Calculated properties

rVV10 gives magnesium on the antimony site in GeSbScTe₄ (R3m) (1 in every 4 substituted) a substitution energy of -1.56 eV.
Experimentally, bulk GeO2 (rutile, P42/mnm) has a band gap of 4.68 eV (10 K, optical absorption). HSE06@PBE gives the α-cristobalite germanium dioxide(001) surface (P4₁2₁2) (film 9.0 angstroms in thickness) a computed smallest direct gap of 3.795 eV.